Computed values

orthorhombic Al₁₂RhRu (space group Amm2), neutral interstitial nitrogen (Nᵢ), 28-atom cell, from the pure elements; DFT-PBEsol; energy of formation -1.61 eV
orthorhombic Au₅PdCa₆ (space group Cmmm); DFT-PBEsol; Debye temperature from elastic constants 203.3 K
cubic RhNb₃ (space group Pm3̄n), scandium atom occupying a niobium lattice site (Sc(Nb)), 1 in 24; HISS; near-Fermi-level density of states (DOS, window half-width ≈ 0.4 eV) 0.446 states/eV per atom
tetragonal barium molybdate, sodium atom occupying a barium lattice site (Na(Ba)), 1 in 4; DFT-HSE06 (remark: doubtful: it includes the strain energy of another functional's geometry); substitutional energy 6.78 eV
tetragonal triuranium silicide; DFT-r2SCAN; average volume per atom 18.9 Å³ per atom; vs observed: volume 19.77 Å³/atom (diffraction)
FeCo2Ga4 (space group I4/mmm), neutral Co-on-Fe antisite, 28-atom cell; DFT-r2SCAN (remark: doubtful); near-Fermi-level density of states (DOS, window half-width ≈ 0.4 eV) 0.392 states/eV per atom; spin polarization around the Fermi energy -26.19 %; total magnetization of the cell 0.613 Bohr magnetons; largest atomic spin magnetic moment 2.036 Bohr magnetons
orthorhombic Zr₆HfSc (space group Amm2), neutral antisite hafnium on the scandium sublattice (Hf(Sc)), 32-atom cell, from the pure elements; SevenNet-l3i5 (machine-learned potential); energy of formation 0.06 eV
hexagonal MoNb₃N₄ (space group P6̄m2), carbon atom occupying a nitrogen lattice site (C(N)) (next to 6 Nb), 1 in 16; MS1; near-Fermi-level density of states (DOS, window half-width ≈ 0.4 eV) 0.328 states/eV per atom
Ba3Ag8 (space group Immm), Pd substituting for Ag (site 1 of 4), 1 in 24; DFT-r2SCAN; a-axis length 4.531 angstrom; lattice constant b 4.780 angstrom; c 28.07 angstrom; average distance from the impurity site to the 4 nearest atoms 2.747 angstrom; volumetric strain based on volume per atom -0.443 %
orthorhombic BiCaLi (space group Pnma); DFT-HSE06; calculated smallest direct gap 1.071 eV
YSc5N6 (space group P4/mmm), Pb substituting for Sc (site 2 of 3), 1 in 20; DFT-r2SCAN; substitutional energy 7.25 eV
LaB2C (space group R-3m); HISS; near-Fermi-level density of states (DOS, window half-width ≈ 0.4 eV) 0.210 states/eV per atom
monoclinic silicon carbide (space group Cm); DFT-r2SCAN; a-axis length 23.04 angstrom; lattice constant b 2.998 angstrom; c 4.353 angstrom; β (conventional cell) 100.5 °
Fe5Sn (space group P-3m1), (10-10) surface, 10.6 Å film; DFT-HSE06; total magnetic moment per atom 2.43 μB/atom
monoclinic Mo₃ZrC₂N₂ (space group C2/m); DFT-r2SCAN; minimum interatomic distance 2.127 angstrom
wolframite-type ScTaO4 (space group P2/c), (110) surface, 3.7 Å film; DFT-PBEsol; E_vac − E_VBM 6.91 eV